DFT results

r2SCAN run on PbCuY (space group F-43m), (100) slab (remark: on (100), nearest to Cu) finished: r2SCAN energy of CH4 fragments coadsorbed on neighboring sites = -0.35 eV
r2SCAN run on GdSr2NaO4 (space group Cmmm), oxygen interstitial finished: E_b of one added O atom = -0.05 eV, volume occupied by a single inserted O atom = 9.5 Å^3, change in total cell magnetisation on addition of one oxygen atom = 0.00 μB
r2SCAN+rVV10 run on AlGaSeS2 (space group P-3m1) finished: net spin moment = 0.00 μ_B/atom
RPBE run on Ni2SrGe2 (space group I4/mmm), (001) slab finished: E_ad of N using RPBE = 0.09 eV
the learned potential PET-MAD (on structures that it relaxed and DFT didn't) run on Zn4P6N12S (space group I-43m), ion: Ag, by: interstitial finished: Ag interstitial migration barrier (MLIP) = 2.42 eV, 3D migration barrier of interstitial Ag (machine-learning potential) = 2.42 eV
PBE run on Ir6P (space group P4/mmm) finished: theoretical density = 19.23 g/cm^3, formation energy with respect to competing phases = 136 meV per atom, cohesive energy = 6.82 eV per atom, density of states at the Fermi level = 1.01 per eV per atom
r2SCAN+rVV10 run on Na3TaTe4 (space group P-43m) finished: net spin moment = 0.00 μ_B/atom
r2SCAN run on MgCaSi (space group Pnma) finished: theoretical density = 2.25 g/cm^3, formation energy with respect to competing phases = -80 meV per atom, cohesive energy = 3.33 eV per atom
G₀W₀@r2SCAN run on ZrGeO4 (space group I4_1/amd) finished: smallest vertical quasi-particle gap at the G₀W₀ level with an r²SCAN reference = 6.89 eV, lowest direct bandgap relative to the fundamental bandgap (one-shot GW from r2SCAN) = 0.00 eV
r2SCAN+rVV10 run on Hf2Ge3Te (space group Cmcm), (010) surface finished: vacuum work function = 4.72 eV
r2SCAN run on Ra3NaSbO6 (space group Cmcm) finished: theoretical density = 7.49 g/cm^3, formation energy with respect to competing phases = 85 meV per atom, cohesive energy = 4.59 eV per atom
PBEsol run on BiPb2F7 (space group Imm2) finished: formation enthalpy = -2.33 eV per atom
r2SCAN+rVV10 run on SnLiS2 (space group P-3m1), (01-11) slab finished: vacuum work function = 4.16 eV
r2SCAN+rVV10 run on La2GeI2 (space group P3m1) finished: mean atomic volume = 37.4 Å³/atom; vs expt.: La2GeI2 (P-3m1): volume = 37.29 Å³/atom (diffraction)
r2SCAN+rVV10 run on SnTh3B (space group Pm-3m), (210) slab finished: surface formation energy = 1.30 J m-2
r2SCAN+rVV10 run on CsBO2 (space group C2) finished: theoretical density = 3.74 g/cm^3, formation energy with respect to competing phases = 100 meV per atom, cohesive energy = 5.54 eV per atom; vs expt.: CsBO2 (cubic): density = 3.7 g/cm³ (approximate)
r2SCAN run on WSe2 containing 10^20.7 Nb atoms/cm³, grown at 1100 °C and anion richness 0.5 (0 = anion-poor, 1 = anion-rich) (remark: an upper limit) finished: log10(compensating charge concentration [cm^-3]) = 12
the learned potential PET-MAD (on structures that it relaxed and DFT didn't) run on ScNa3Br6 (space group C2/m), ion: Na, by: vacancy finished: vacancy-mediated Na migration barrier (MLIP) = 0.35 eV, ML-potential V_Na diffusion barrier E_mig for transport in all three directions = 0.58 eV
r2SCAN+rVV10 run on α-HfNBr finished: net spin moment = 0.00 μ_B/atom
r2SCAN+rVV10 run on Cr2HgO7 (space group C2) finished: theoretical density = 4.38 g/cm^3, formation energy with respect to competing phases = 34 meV per atom, cohesive energy = 4.28 eV per atom
PBE run on CaLaTa2N4 (space group P2/m) finished: mean atomic volume = 12.9 Å³/atom
r2SCAN run on Nd4SrS5F4 (space group P4/nmm) finished: weighted surface energy γ̄ (Wulff shape) = 0.55 J m-2, dominant facet family's share of the equilibrium crystal shape (ECS) area = 52 %, Wulff shape flatness = 2.32, elongation of the equilibrium crystal habit = 1, sphericity of the Wulff shape = 0.79, E_form (5 nm NP) = -3.092 eV per atom
RPBE run on TlTi6S8 (space group P-3), (11-20) surface finished: E_ad of H using RPBE = -0.50 eV
PBE run on Al contact on Si(110) with 2 monolayers of AlP in between finished: electron Schottky barrier = 1.05 eV, base-10 logarithm of the density of mid-gap states = 13.61 per eV and cm², separation work = 1.79 J m-2
PBE run on PtCaSr (space group F-43m), (331) slab finished: surface formation energy = 0.55 J m-2
r2SCAN+rVV10 run on Li2PbF6 (space group P-31m), (10-11) surface finished: ionisation energy IE at the slab's level of DFT = 10.75 eV, χ (same functional as the slab calculation) = 6.83 eV
r2SCAN run on CuGaO2:Na ([Na] = 10^20.7 cm⁻³, growth temperature 1100 °C, anion share 0.95, Cu share 0.5) finished: chemical potential excess over saturation = 0.0762 eV
HSE (33% exact exchange) defect energies in mass action run on AlAs alloyed with 20% InAs, co-doped with 10^19.15 cm⁻³ Cd and 10^18.7 cm⁻³ Te and grown at 900 °C with an anion share of 0.73 (remark: in holes, at the solubility limit) finished: log10 doping limit (cm⁻³) = 17.70
r2SCAN run on AgBa3SbO6 (space group R-3c) finished: net spin moment = 0.00 μ_B/atom
PBE run on AuBa2Ge (space group Amm2) finished: mean atomic volume = 34.2 Å³/atom
HSE06 run on TlSbF6 (space group R-3) finished: calculated E_g^dir = 5.68 eV, calculated band gap including spin-orbit coupling = 5.41 eV
r2SCAN run on TlBiAs2O8 (space group I-4) finished: net spin moment = 0.00 μ_B/atom